DFT results

We ran PBEsol on cubic K2Sn2O3 (biaxially strained by +0.8% in the (111) plane) and found that its a-axis lattice constant is 8.350 angstrom, its mass density is 4.149 g/cc, its average nearest-neighbor distance is 2.286 angstrom, its shortest center-to-vertex distance in the K coordination polyhedron is 2.827 angstrom, its first-shell K bond distance (max.) is 2.985 angstrom and its strain perpendicular to the (111) plane is -0.381 %. Measurements on unstrained K2Sn2O3 (rhombohedral, R-3m) find a density of 3.98 g/cm³.
We ran PBE on CoPt3Ge4 in Pm and found that its a-axis lattice constant is 5.608 angstrom, its cell length b is 3.683 angstrom, its c is 6.158 angstrom, its mass density is 12.20 g/cc, its average nearest-neighbor distance is 2.454 angstrom and its cell angle beta (conventional cell) is 90.17 deg.
We ran PBE on Co2InSn in P2_1 (at 4 GPa) and found that its a-axis lattice constant is 4.982 angstrom, its cell length b is 4.979 angstrom, its c is 4.993 angstrom, its mass density is 9.427 g/cc, its average nearest-neighbor distance is 2.576 angstrom and its average distance from the Sn site to its 13 nearest neighbors is 2.865 angstrom.
We ran PBE+D3(BJ) on MoReSe4 in P-6m2 (at 3 GPa) and found that its a-axis lattice constant is 3.214 angstrom, its c is 12.35 angstrom, its mass density is 8.991 g/cc, its average nearest-neighbor distance is 2.515 angstrom, its shortest center-to-vertex distance in the Se coordination polyhedron is 2.511 angstrom and its first-shell Se bond distance (max.) is 2.519 angstrom.
We ran PBE on ordered TiNiGe0.5Si1.5 in Pm (-1% uniaxial deformation along [100]) and found that its a-axis lattice constant is 5.852 angstrom, its cell length b is 2.920 angstrom, its c is 6.595 angstrom, its mass density is 5.452 g/cc, its average nearest-neighbor distance is 2.411 angstrom and its shortest center-to-vertex distance in the Ni coordination polyhedron is 2.288 angstrom.
When YNi2B2C (yttrium nickel borocarbide) in I4/mmm is calculated with PBE, the a-axis lattice constant is 3.544 angstrom, the c is 10.41 angstrom, the mass density is 6.094 g/cc, the average nearest-neighbor distance is 1.862 angstrom, the shortest center-to-vertex distance in the Y coordination polyhedron is 2.506 angstrom and the first-shell Y bond distance (max.) is 2.506 angstrom. Experimentally, it has a = 3.526 Å (298 K).
When NbSn2 in Fddd is calculated with LDA, the a-axis lattice constant is 5.601 angstrom, the cell length b is 9.732 angstrom, the c is 18.90 angstrom, the mass density is 8.518 g/cc, the average nearest-neighbor distance is 2.849 angstrom and the shortest center-to-vertex distance in the Nb coordination polyhedron is 2.808 angstrom. In experiments on it, a = 5.648, b = 9.86, c = 19.127 Å (diffraction, on the paper's own axes) and the density is 8.08 g/cm³.
We ran PBEsol on PbAl2ZrO6 in Imm2 and found that its a-axis lattice constant is 5.367 angstrom, its cell length b is 7.436 angstrom, its c is 5.264 angstrom, its mass density is 7.090 g/cc and its average nearest-neighbor distance is 1.966 angstrom.
When Mg2Cu in P6_222 (+2% uniaxial deformation along [1-100]) is calculated with r2SCAN, the a-axis lattice constant is 5.290 angstrom, the c is 13.43 angstrom, the mass density is 3.480 g/cc, the average nearest-neighbor distance is 2.679 angstrom, the shortest center-to-vertex distance in the Cu coordination polyhedron is 2.593 angstrom and the first-shell Cu bond distance (max.) is 2.742 angstrom.
When Pr2MnGe2O8 in Imm2 is calculated with PBE+U, the a-axis lattice constant is 8.353 angstrom, the cell length b is 15.89 angstrom and the c is 5.293 angstrom.
When LaMn2Ge2 in I4/mmm is calculated with PBE, the a-axis lattice constant is 4.056 angstrom, the c is 11.13 angstrom, the mass density is 7.150 g/cc, the average nearest-neighbor distance is 2.597 angstrom, the shortest center-to-vertex distance in the La coordination polyhedron is 3.197 angstrom and the first-shell La bond distance (max.) is 3.443 angstrom. As measured, it has a = 4.196, c = 10.981 Å (ThCr2Si2-type tetragonal, 300 K, powder XRD).
We ran LDA on ordered Zr0.25Ti0.75O2 in Cmmm and found that its a-axis lattice constant is 6.494 angstrom, its cell length b is 6.549 angstrom, its c is 6.003 angstrom, its mass density is 4.720 g/cc and its average nearest-neighbor distance is 1.945 angstrom.
We ran PBE+D3(BJ) on ordered Hf0.5Ti0.5GeO4 in Pmm2 and found that its a-axis lattice constant is 3.069 angstrom, its cell length b is 3.681 angstrom, its c is 11.88 angstrom, its mass density is 6.183 g/cc, its average nearest-neighbor distance is 1.888 angstrom and its shortest center-to-vertex distance in the O coordination polyhedron is 1.809 angstrom.
We ran PBEsol on ordered Cd0.75Zn0.25S0.5Se0.5 in R3m and found that its a-axis lattice constant is 4.116 angstrom, its c is 40.87 angstrom, its mass density is 5.188 g/cc, its average nearest-neighbor distance is 2.489 angstrom, its shortest center-to-vertex distance in the Se coordination polyhedron is 2.596 angstrom and its first-shell Se bond distance (max.) is 2.622 angstrom.
We ran PBE on InAlO3 in R3c (biaxially strained by +1% in the (0001) plane) and found that its a-axis lattice constant is 5.251 angstrom, its c is 13.43 angstrom, its mass density is 5.899 g/cc, its average nearest-neighbor distance is 1.962 angstrom, its shortest center-to-vertex distance in the In coordination polyhedron is 2.140 angstrom and its first-shell In bond distance (max.) is 2.310 angstrom.
When Pd3Zn3Al2 in Pmm2 is calculated with PBE, the a-axis lattice constant is 4.240 angstrom, the cell length b is 5.674 angstrom, the c is 4.910 angstrom, the mass density is 8.004 g/cc, the average nearest-neighbor distance is 2.670 angstrom and the shortest center-to-vertex distance in the Pd coordination polyhedron is 2.664 angstrom.
When a free-standing 2D crystal of SnHgTeSe is calculated with PBE, the a-axis lattice constant is 5.908 angstrom, the cell length b is 5.989 angstrom, the average nearest-neighbor distance is 2.905 angstrom, the vertical height h between the lowest and highest atoms is 3.723 angstrom, the shortest center-to-vertex distance in the Se coordination polyhedron is 2.708 angstrom and the first-shell Se bond distance (max.) is 3.010 angstrom.
We ran r2SCAN on TiMoCu2 in P4mm and found that its a-axis lattice constant is 3.159 angstrom, its c is 5.583 angstrom, its mass density is 8.072 g/cc and its average nearest-neighbor distance is 2.604 angstrom.
When Zr2Fe3Si in P6_3/mmc is calculated with PBE, the a-axis lattice constant is 4.982 angstrom and the c is 8.041 angstrom.
We ran PBE on ordered Mg0.5Zn0.5O in P3m1 (+0.8% uniaxial deformation along [0001]) and found that its a-axis lattice constant is 3.291 angstrom, its c is 15.77 angstrom, its mass density is 4.100 g/cc, its average nearest-neighbor distance is 1.997 angstrom, its shortest center-to-vertex distance in the Zn coordination polyhedron is 2.004 angstrom and its first-shell Zn bond distance (max.) is 2.022 angstrom.
When ordered SnPtS3.5Se0.5 in P3m1 (biaxially strained by -0.75% in the (0001) plane) is calculated with PBE+D3(BJ), the a-axis lattice constant is 3.607 angstrom, the c is 21.61 angstrom, the mass density is 6.348 g/cc, the average nearest-neighbor distance is 2.492 angstrom, the shortest center-to-vertex distance in the Sn coordination polyhedron is 2.565 angstrom and the first-shell Sn bond distance (max.) is 2.666 angstrom.
We ran PBE+U on CsCuMnF5 in Imma and found that its a-axis lattice constant is 6.713 angstrom, its cell length b is 7.726 angstrom and its c is 10.74 angstrom.
When cubic perovskite potassium trifluoromanganate (ISPIN = 1) is calculated with PBEsol, the a-axis lattice constant is 3.939 angstrom, the mass density is 4.104 g/cc and the average nearest-neighbor distance is 2.132 angstrom. In experiments on KMnF3 (perovskite, Pm-3m), a = 4.19 Å (cubic or pseudocubic perovskite cell) and the density is 3.42 g/cm³.
We ran LDA on WO2F in P4/mmm and found that its a-axis lattice constant is 3.770 angstrom, its c is 3.978 angstrom, its mass density is 6.895 g/cc and its average nearest-neighbor distance is 1.911 angstrom.